Simulation summary

We ran PBEsol on AuCuSn3 (P-1) and found that its DOS within ~0.2 eV of EF is 0.418 states/eV per atom.
When LiTiSi2O6 clinopyroxene (001) (C2/c) (9.9 Å thick layer) is calculated with MACE-MPA-0+D3(BJ) (machine-learned potential), the surface energy per unit area is 1.64 J/m2.
We ran MACE-MPA-0 (machine-learned potential) on the Ni_Pt defect (site 5 of 6) in Pt6Pd4Si5 (C2) (sublattice concentration 1/12) and found that its energy of substitution is 0.58 eV.
We ran HSE06 on the N_O defect (site 2 of 3) in KLaTi2O6 (Imm2) (sublattice concentration 1/24) and found that its calculated largest Eg near the Fermi energy is 2.315 eV, its calculated occupied-unoccupied gap is 2.315 eV, its net magnetic moment of the simulation cell (spin only) is 1 μB and its maximum local spin moment is 0.707 μB.
When a (11-20) film of BaMoF6 (about 11 Å thick (on the ordered crystal's own axes), with Br for the outermost F) is calculated with HISS, the maximum local spin moment is 1.317 μB.
When CsKAgSb (110) (Ama2) (12.8 Å thick layer) is calculated with r2SCAN+D3(BJ), the conduction band minimum below the vacuum level is 2.65 eV.
When the neutral Zr_Pt defect (next to 8 Mg and 4 Pt) in Mg2ZrPt3 (P4/mmm) (supercell size: 24 atoms) is calculated with HISS, the DOS within ~0.4 eV of EF is 0.392 states/eV per atom.
We ran PET-MAD-S 1.6 (machine-learned potential) on the neutral Vac_Ta defect (site 3 of 7) in Ta13Cr3 (Amm2) (32-atom host supercell, Ta-rich regime) and found that its formation energy is 3.44 eV.
When K2PbSSe (010) (P2_1/m) (10.8 Å thick layer) is calculated with optB88-vdW, the ionization potential is 3.87 eV.
When Cd2Zn3Se2Te3 (Cm) is calculated with HLE16, the CBM effective mass is 0.16 m₀.
When the (110) surface of Sc4Ru3Si (P4/mmm) (9.1 Å film) is calculated with SG4, the DOS within ~0.2 eV of EF is 0.833 states/eV per atom.
We ran r²SCAN on a (11-20) film of PtAg3 (about 8 Å thick ({110} on the underlying cubic axes)) and found that its work function is 4.25 eV.
We ran PBEsol on the Pt_V defect in paramontroseite VO2 (sublattice concentration 1/8) and found that its DOS within ~0.4 eV of EF is 0.503 states/eV per atom, its spin polarization near EF is 77.76 %, its net magnetic moment of the simulation cell (spin only) is 6.999 μB and its maximum local spin moment is 0.932 μB.
When the Ga_Au defect (6-fold site) in Au7InSn2Sb2 (Fmmm) (sublattice concentration 1/14) is calculated with PBEsol (remark: doubtful), the energy of substitution is 0.18 eV.
When Sr2SnO4 (P4_2/ncm) is calculated with B3PW91, the calculated largest Eg near the Fermi energy is 4.807 eV and the calculated occupied-unoccupied gap is 4.807 eV. As measured, Sr2SnO4 (Cmce) has an optical gap of 4.6 eV (roughly, at an unstated temperature, by optical absorption).
We ran r²SCAN on the (110) surface of RuB2 (Pmmn) (7.3 Å film) and found that its surface energy per unit area is 2.20 J/m2.